First-principles data

r²SCAN predicts that Na5Ag2F8 [Cmmm] has a ρ of 3.95 g/cc, a formation energy ΔE_cp relative to the most competing phases of 21 meV atom⁻¹, a cohesive energy E_c of 3.59 eV per atom and an electronic DOS g(E_F) of 0.05 per eV per atom. GGA-PBE gives Hf4Co7Ge6 [Im-3m] a ρ of 10.74 g/cc, a formation energy ΔE_cp relative to the most competing phases of -55 meV atom⁻¹, a cohesive energy E_c of 5.47 eV per atom and an electronic DOS g(E_F) of 0.50 per eV per atom. r²SCAN gives LaYIr4P4 [P4mm] a net magnetization of 0.0 μB per atom. evGW0 from r2SCAN gives CdZn2Se3 [Cmc2_1] a minimum direct band gap (evGW0) of 2.53 eV. GGA-PBE gives FeHfTe [F-43m] an atomic volume of 19 Å³/atom. GGA-PBE gives CuO [I4/mmm] (no spin) an atomic volume of 12 Å³/atom. Experimentally, CuO (C2/c) has a volume of 10.11 Å³/atom (diffraction). r2SCAN+rVV10 predicts that Na2IrO4 [C2/c] has a ρ of 5.60 g/cc, a formation energy ΔE_cp relative to the most competing phases of 9 meV atom⁻¹ and a cohesive energy E_c of 4.33 eV per atom. r2SCAN+rVV10 predicts that K2PdF6 [P-3m1] has a ρ of 3.94 g/cc, a formation energy ΔE_cp relative to the most competing phases of -121 meV atom⁻¹ and a cohesive energy E_c of 3.66 eV per atom. r²SCAN predicts that LaAuSn [P6_3mc] has a net magnetization of 0.0 μB per atom. r²SCAN predicts that YNi4Si2 [I4/mcm] has a K_0 of 174 GPa. HSE gives PtZrSe2S2 [R-3m] a calculated minimum direct band gap of 1.55 eV. r²SCAN gives LiRh2Pb [Fm-3m] a calculated bandgap of 0.0 eV. r2SCAN+D4 gives SbAs3TeS5 [P2_1] a ρ of 4.02 g/cc. GGA-PBE gives Ti5B4S3 [P-6m2] a formation energy ΔE_cp relative to the most competing phases of 32 meV atom⁻¹, a cohesive energy E_c of 6.29 eV per atom and an electronic DOS g(E_F) of 0.10 per eV per atom. r2SCAN+D4 predicts that SCl4 [P-1] has a net magnetization of 0.0 μB per atom. PBE+U gives KCrF3 [P3_121] a ρ of 3.15 g/cc.